RbIrS2 (R-3m); r2SCAN; V/N 21.1 Å³ per atom
ordered Cs0.5Na0.5TaO3 (Fm-3m); HSE06; formation enthalpy -2.57 eV atom⁻¹
MgCd2S2Te (P3m1), under 1.5 GPa pressure; GW (G0W0 from PBE); computed VBM–CBM gap 0.80 eV
SrPbCl4 (R-3m), SL with (m, n) = (1, 1); r2SCAN; V/N 28.5 Å³ per atom
Mo2Si3C5 (R3m); SevenNet-l3i5 (machine-learned potential) (remark: without LO-TO splitting); maximum zone-center phonon frequency (no LO-TO splitting) 905 cm⁻¹
Sn2TeSe4S2 (C2); rVV10; formation enthalpy -0.24 eV atom⁻¹
β-BaHfP2O8; SOGGA11; lowest optical-branch frequency at the BZ center (negative for an imaginary mode) -57.58 cm⁻¹; ⟨ε_∞⟩ 2.642; orientationally averaged refractive index in the long-wavelength limit 1.625; birefringence (n_e − n_o) -0.027
Ba2CdBiAs (Cmc2_1); MACE-MPA-0 (machine-learned potential); formation enthalpy -0.85 eV atom⁻¹
Ge4SeS3 (Pm); r2SCAN+rVV10; average nearest-neighbor distance around Se (CN = 3) 2.542 angstrom; average nearest-neighbor distance around S (CN = 3) 2.435 angstrom
ScZnIn2 (P4/mmm); HSE06; lowest optical-branch frequency at the BZ center (negative for an imaginary mode) 87.19 cm⁻¹
Pb2HgSSe2 (Imm2); vdW-DF3-opt2; density of states N(E) averaged over approximately E_F ± 0.2 eV 0.147 states/eV per atom
wurtzite InP (P63mc), -0.75% uniaxial strain along [1-100]; PBEsol; V/N 25.3 Å³ per atom; vs lab value: unstrained InP (F-43m): volume 25.27 Å³/atom (diffraction)